{"formula": "vanadium dioxide(R)", "case": "(100) facet, 9.1 Å film", "xc": "PBEsol", "surface energy [J/m^2]": 0.7}
{"formula": "Ta₂NbN₃", "sg": "Pmc2₁, #26", "case": "neutral niobium vacancy, 24-atom cell", "xc": "PBE", "DOS within ~0.4 eV of EF [states/eV per atom]": 0.249}
{"formula": "TiVO₄ (010) surface", "sg": "Pmn2₁, #31", "case": "11.1 Å film", "xc": "HSE06+D3(BJ)-ATM", "largest atomic spin magnetic moment [μB]": 1.012}
{"formula": "PdPb₂", "sg": "I4/mcm, #140", "xc": "PBE", "cell volume per atom [Å³/atom]": 24, "measured": "volume 22.95 Å³/atom (diffraction)"}
{"formula": "zinc-blende aluminum phosphide (110) surface", "case": "7.8 Å film", "xc": "HSE06@PBE", "valence band maximum below the vacuum level [eV]": 6.2}
{"formula": "IrPt2Pd2Ni3Si4", "sg": "Pm", "xc": "PBE", "ΔHf [eV atom⁻¹]": -0.6}
{"formula": "NiCu₄", "sg": "C2/m, #12", "xc": "EAM (force field)", "bulk modulus B [GPa]": 147}
{"formula": "WC-type niobium nitride", "case": "neutral boron in an interstitial position, 36-atom cell", "xc": "PBE", "largest host-atom relaxation distance [Å]": 0.083}
{"formula": "cadmium oxide (001) surface", "sg": "P4₂/mnm, #136", "case": "3.6 Å film", "xc": "PBEsol", "valence band maximum below the vacuum level [eV]": 6.1}
{"formula": "diamond cubic silicon", "sg": "Fd3̄m, #227", "xc": "PBEsol0", "calculated band gap [eV]": 1.9, "measured": "band gap 1.1 eV (crystalline)"}
{"formula": "Li₂PdO₂ (010) surface", "sg": "Immm, #71", "case": "5.7 Å film", "xc": "AM05", "EA [eV]": 3.3}
{"formula": "TaSiC₂ (112̄0) surface", "sg": "R3m, #160", "case": "9.6 Å film", "xc": "PET-MAD-S 1.6 (machine-learned potential)", "surface energy [J/m^2]": 2.2}
{"formula": "Sc₃In₂GaN₆", "sg": "C2/m, #12", "xc": "r2SCAN", "remark": "doubtful: it includes the strain energy of another functional's geometry", "ΔHf [eV atom⁻¹]": -1.0}
{"formula": "GeSiO4", "sg": "Cmmm", "case": "In substituting for Si, 1 in 4", "xc": "PBEsol", "remark": "doubtful", "energy of substitution [eV]": 6.0}
{"formula": "YbBiSb (100) surface", "sg": "Amm2, #38", "case": "11.4 Å film", "xc": "PBE", "vacuum work function [eV]": 3.8}
{"formula": "indium arsenide", "sg": "P3m1, #156", "case": "neutral indium vacancy, under +2% of biaxial strain in the (0001) plane, 36-atom cell", "xc": "PBEsol", "remark": "doubtful: the moment doesn't fit the electron count, so bands are partly filled on this k-mesh", "net spin magnetization integrated over the cell [μB]": 0.501, "largest atomic spin magnetic moment [μB]": 0.060}
{"formula": "Sn4S3Se5", "sg": "Pm", "case": "sheet, 1 layer", "xc": "PBE+D3(BJ)", "ΔHf [eV atom⁻¹]": -0.3}
{"formula": "germanium", "sg": "Ia3̄, #206", "xc": "PBE", "DOS within ~0.2 eV of EF [states/eV per atom]": 0.174}
{"formula": "Ga₂Al₂SiO₈", "sg": "Cm, #8", "case": "oxygen-site nitrogen (next to 2 Al and 1 Si), 12.5% N", "xc": "r2SCAN", "net spin magnetization integrated over the cell [μB]": 1, "largest atomic spin magnetic moment [μB]": 0.572}
{"formula": "LaY₂TaO₇", "sg": "Cmcm, #63", "xc": "r2SCAN", "remark": "doubtful: the cell and its end members may not have kept one structure", "ΔE_mix vs. Cmcm La₃TaO₇ and Cmcm Y₃TaO₇ [meV per atom]": -32.44}
{"formula": "TaWS₄", "sg": "P6̄m2, #187", "case": "neutral tantalum-on-tungsten antisite, 24-atom cell, from the pure elements", "xc": "r2SCAN+rVV10", "remark": "doubtful: it includes the strain energy of another functional's geometry", "ΔEf [eV]": -0.9}
{"formula": "iron(III) oxide (0001) surface", "sg": "R3̄c, #167", "case": "8.9 Å film", "xc": "PBE", "remark": "doubtful", "surface energy [J/m^2]": 1.1, "measured": "Fe2O3 (haematite, R-3c): mean surface energy 1.357 J/m² (surface free energy in vacuo)"}
{"formula": "ordered Mg₀.₅Zn₀.₅O", "sg": "Pmc2₁, #26", "xc": "PBEsol", "lattice parameter a [Å]": 3.270, "b [Å]": 5.609, "lattice parameter c [Å]": 5.158, "theoretical density [g/cm3]": 4.271, "⟨dNN⟩ [Å]": 1.967, "closest atom–atom distance [Å]": 1.963}
{"formula": "SiC", "sg": "P3m1", "case": "(11-20) surface, 6.2 Å film", "xc": "PBEsol", "remark": "doubtful: it includes the strain energy of another functional's geometry", "surface energy [J/m^2]": 2.8, "measured": "SiC (hexagonal, P63mc): mean surface energy 3 J/m²"}